DFT results

ordered Cs0.5Rb0.5H [P4/mmm, no. 123] was studied in PBEsol, where its elastic Debye temperature θD equals 195.2 K.
willemite-II Si3N4 [I-43d] (-4.5% biaxial strain in the (110) plane, other dimensions held) was studied in PBEsol, where its ε(0) equals 10.0. In the lab, unstrained Si3N4 (phase not stated) shows a static permittivity of 7 (microwave).
ordered CsCuBr1.5Cl1.5 [Fmm2, no. 42] (with the lattice vectors of Cs2Au2Br3Cl3) was studied in PBEsol, where its electron effective mass m* equals 0.64 mₑ.
Within PBEsol+D3, cubic vacancy-ordered double perovskite Rb2SnI6 is found to have a formation energy from the elements of -1.37 eV atom⁻¹.
SiMoO5 [Amm2, no. 38] was studied in PBE, where its atomic volume equals 11.6 Å³ per atom.
Within SCAN, wurtzite InP [P63mc] is found to have a VRH shear modulus G of 35.08 GPa, a polycrystalline Young's modulus (Hill) of 90.06 GPa, a stiffness matrix element C11 of 119.7 GPa, a stiffness matrix element C12 of 49.43 GPa and a stiffness matrix element C13 of 36.41 GPa. Experimentally, InP (F-43m) has a shear modulus of 34.3 GPa (isotropic average of measured elastic constants) and a Young's modulus of 89 GPa.
Within r2SCAN, Fe3Co5 [Pmm2, no. 25] ((010)-plane biaxial strain: +1.6%) is found to have a magnetic moment per atom of 2.03 μ_B/atom.
ordered SrHf0.5Ti0.5O3 [C2/m, no. 12] was studied in MACE-MPA-0 (machine-learned potential), where its atomic volume equals 13.1 Å³ per atom.
Cu3In2AlO6 [C2/m, no. 12] ((001)-plane biaxial strain: +3%) was studied in PBEsol, where its atomic volume equals 12.8 Å³ per atom.
Within HSE06@PBE, a two-dimensional crystal of SnBrI (remark: doubtful) is found to have an ionisation energy of 6.63 eV.
Within PBE+D3(BJ), VPtS4 [P2/m, no. 10] (external pressure of 2 GPa) is found to have a distance from Pt to its farthest first-shell neighbor of 2.404 Å and a relative change in volume ΔV/V0 of -3.588 %.
Within PET-MAD-S 1.6 (machine-learned potential), TiO2-II [Pbcn, no. 60] is found to have an atomic volume of 10.2 Å³ per atom. In the lab, TiO2 (P42/mnm) shows a volume of 10.40 Å³/atom (diffraction).
RbMg4LaAs4 [P2/m, no. 10] was studied in MACE-MPA-0 (machine-learned potential), where its formation energy from the elements equals -0.80 eV atom⁻¹.
In3ScO6 [R3, no. 146] (strained +4.5% in shear between [1-100] and [11-20]) was studied in SCAN, where its calculated minimum vertical band gap equals 2.568 eV.
diamond (C) was studied in r2SCAN, where its calculated E_gap equals 4.33 eV. In the lab, C (Fd-3m) shows a band gap of 5.48 eV (diamond, 298 K).
CoZr3O4F6 [Fm-3m, no. 225] was studied in PBE+U, where its length of lattice vector a equals 10.82 Å.
Within PET-OMAD-S (machine-learned potential), Ga3Al3AsSb5 [P3m1] is found to have a VRH shear modulus G of 27.83 GPa, a polycrystalline Young's modulus (Hill) of 70.66 GPa, a stiffness matrix element C11 of 92.83 GPa, a stiffness matrix element C12 of 32.00 GPa, a stiffness matrix element C13 of 27.57 GPa and a stiffness matrix element C33 of 100.4 GPa.
stannite CuZn2GaS4 ([001] axis strained uniaxially by -0.75%) was studied in PBEsol, where its atomic volume equals 18.7 Å³ per atom. Measurements on unstrained CuZn2GaS4 (I-42m) find a volume of 19.03 Å³/atom (299 K, diffraction).
ordered Hf0.6Zr0.4N [C2/m, no. 12] was studied in AM05, where its DOS near EF (about ±0.2 eV) equals 0.316 states/eV per atom.
Within PBE, HoMn9Ge2 [I4_1/amd, no. 141] is found to have a formation energy from the elements of -0.03 eV atom⁻¹.
Within rSCAN, a two-dimensional crystal of GaSbSeTe2 is found to have an ionisation energy of 5.26 eV.
rock-salt CdS [Fm-3m, no. 225] was studied in r²SCAN+D3(BJ), where its VRH shear modulus G equals 40.83 GPa, its polycrystalline Young's modulus (Hill) equals 105.9 GPa, its ΔE relative to the WZ phase equals 46.13 meV/atom, its νH equals 0.297, its polycrystalline longitudinal sound velocity equals 4.841 km/s and its aggregate shear-wave velocity VS equals 2.603 km/s. In experiments on CdS (P63mc), the Poisson's ratio is 0.364 (isotropic average of measured elastic constants). In experiments on CdS (hexagonal, P63mc), the shear modulus is 15 GPa (293 K, polycrystal average from single-crystal data) and the Young's modulus is 42 GPa (polycrystal, 293 K). In experiments on CdS (hexagonal, class 6mm, P63mc), the transverse speed of sound is 1800 m/s (piezoelectrically stiffened shear mode v4D). In experiments on CdS (wurtzite, P63mc), the longitudinal speed of sound is 4.24 km/s.
Within HSE06, YSc2AlN4 [Pmm2, no. 25] is found to have a calculated minimum vertical band gap of 1.388 eV.
Within GLLB-SC, AlGaHfMoO8 [Cm, no. 8] ((010)-plane biaxial strain: -1.2%) is found to have an electron effective mass m* of 2.07 mₑ.
Within PBE, ordered BaHf0.5Zr0.5O3 [P4/mmm, no. 123] is found to have a formation energy from the elements of -3.34 eV atom⁻¹.
ordered SrTi0.5Zr0.5O3 [P4/mmm, no. 123] was studied in PBE, where its atomic volume equals 13.3 Å³ per atom.
Ge2Si [Fm-3m, no. 225] was studied in PBEsol, where its DOS near EF (about ±0.2 eV) equals 0.499 states/eV per atom and its average electron speed at the Fermi level equals 11.79 10⁵ m/s.
Within PBE, Li2SnWO6 [P4/m, no. 83] (remark: doubtful) is found to have a harmonic average of the effective mass of holes over crystal directions of 1.772 mₑ.
SbFeO3 [R3c] (spins alternating (0001) planes) was studied in LDA, where its theoretical density equals 6.528 g cm⁻³ and its ⟨dNN⟩ equals 1.951 Å.
Within SevenNet-0 (machine-learned potential), YPb3 [Pm-3m, no. 221] is found to have a VRH shear modulus G of 7.59 GPa, a polycrystalline Young's modulus (Hill) of 21.65 GPa, a stiffness matrix element C11 of 55.29 GPa, a stiffness matrix element C12 of 46.66 GPa, a stiffness matrix element C44 of 11.07 GPa and a νH of 0.427.
Within PBE, ordered Hf0.5Zr0.25Ti0.25O2 [P-42m, no. 111] is found to have an atomic volume of 10.9 Å³ per atom.
Li2MoO4 [Fd-3m, no. 227] was studied in PET-OMAD-S (machine-learned potential), where its VRH shear modulus G equals 44.21 GPa, its polycrystalline Young's modulus (Hill) equals 112.0 GPa, its stiffness matrix element C11 equals 119.2 GPa, its stiffness matrix element C12 equals 60.53 GPa, its stiffness matrix element C44 equals 58.18 GPa and its νH equals 0.267.